DFT results

- Hf$_3$Cd$_4$B$_4$ in R$\bar{3}$m, (0001) surface plane: RPBE (remark: on (0001), next to Cd) RPBE energy of H$_2$ fragments coadsorbed on neighboring sites 1.21 eV
- V$_2$O$_5$ in P2$_1$/m: r²SCAN+D4 V/N 12.3 A^3/atom [experimental value: V2O5 (Pmmn): volume = 12.65 Å³/atom (diffraction)]
- TiPt$_5$Hg$_2$ in I4/mmm: DFT (r2SCAN) net magnetic moment μ 0.00 μB per atom
- NbGaAl$_2$ in I$\bar{4}$m2, (112) surface plane: DFT (r2SCAN) surface energy per unit area 1.70 J m-2